crystal & symmetry & functional & volume per atom [A^3/atom] & measured \\
\hline
orthorhombic Al$_2$CuTlTe$_4$ & Amm2 & HSE06+D3 & 29.4 & - \\
cubic PtLu$_2$Li & Fm-3m & DFT (r2SCAN) & 20.1 & - \\
rammelsbergite (NiAs$_2$) & - & DFT (r2SCAN) & 16.3 & volume 16.29 Å³/atom (diffraction) \\
RhCu6Au & Cmmm & DFT (r2SCAN) & 12.6 & - \\
CsTa2CP2 & P4/mmm & DFT (PBE) & 23.0 & - \\
orthorhombic HfBa$_3$Li$_2$Si$_3$ & Pmmn & r2SCAN+rVV10 & 27.7 & - \\
tetragonal GaCuSiSe$_4$ & I-4 & r2SCAN+rVV10 & 22.8 & - \\
orthorhombic ThCaGe$_3$ & Immm & DFT (PBEsol) & 23.1 & - \\
AgAuS2 & C2/m & DFT (r2SCAN) & 21.1 & - \\
Mo$_6$LuSe$_8$ Chevrel phase & - & DFT (r2SCAN) & 20.4 & - \\
rhombohedral Lu$_2$CaCF$_4$ & R-3m & DFT (r2SCAN) & 13.5 & - \\
orthorhombic MgNaF$_3$ & Pnma & DFT (r2SCAN) & 11.1 & volume 11.18 Å³/atom (150 K, diffraction) \\
orthorhombic PbZnVO$_5$H & Pnma & DFT (r2SCAN) & 12.0 & - \\
monoclinic BiCa$_2$F & P2$_1$/c & r2SCAN+rVV10 & 25.9 & - \\
hexagonal Y$_2$B$_2$Cl & P-6m2 & DFT (PBE) & 15.7 & - \\
rhombohedral Ni$_4$NdSr$_3$ & R-3m & DFT (r2SCAN) & 27.6 & - \\
SbO(AsO4) & P212121 & r2SCAN+rVV10 & 14.0 & volume 14.04 Å³/atom (diffraction) \\
orthorhombic Al$_3$Ba & Cmcm & DFT (r2SCAN) & 26.2 & - \\
triclinic Bi$_2$CeCaO$_6$ & P-1 & DFT (r2SCAN) & 17.0 & - \\
monoclinic Cu$_9$K$_2$S$_6$ & Pm & DFT (r2SCAN) & 18.9 & - \\
tetragonal Ir$_2$BaP$_2$ & I4/mmm & DFT (PBE) & 20.2 & volume 19.58 Å³/atom (diffraction) \\
PbHgF6 & R-3 & r2SCAN+rVV10 & 15.3 & - \\
Cu2ICl & P4/nmm & r2SCAN+D4 & 22.3 & - \\
Bi5VO8(AsO4)2 & P2 & r2SCAN+rVV10 & 13.0 & - \\